Calculated properties

formula, symmetry, case, method, computed band gap E_g [eV], experiment
ordered Hf0.25Ti0.75Si, No. 47, -1.5% uniaxial strain along [001], PBEsol, 0.0, -
O6 Si2 Zr1, No. 21, -1% uniaxial strain along [010], HSE06@PBE, 6.8, -
N11 Si6 Y3, No. 100, -, r²SCAN, 3.5, -
RuSe2, Pa-3, at 6 GPa, HSEsol, 1.2, RuSe2 (Pa-3) at ambient pressure: band gap = 0.9 eV
cubic perovskite lead metastannate, -, -, MS2, 1.6, "PbSnO3 (Fd-3m): band gap = 2.8 eV (powder, UV-vis diffuse reflectance)"
h-boron nitride, -, -2.4% biaxial strain in the (0001) plane, PBE, 3.8, "unstrained BN (hexagonal, P63/mmc): band gap = 6.4 eV (approximate)"
ordered GaP0.5Sb0.5, No. 166, on the lattice of In2PSb, rev-vdW-DF2, 0.0, -
Mg2 S3 Se1 Zn2, No. 156, +0.8% biaxial strain in the (0001) plane, HSE06, 3.1, -
Mg4 S2 Se1 Te1, No. 65, -, HSE06@PBE, 1.8, -
ordered Mg0.5Zn0.5F2, No. 65, -, HSE06@PBE, 7.7, -
As2 K2 Pb1, No. 72, on the lattice of K2GeAs2, rev-vdW-DF2, 0.4, -
ordered ZnSe0.5Te0.5, No. 156, -, PBEsol, 0.5, "ZnSe0.5Te0.5 (alloy, F-43m): band gap = 2.12 eV"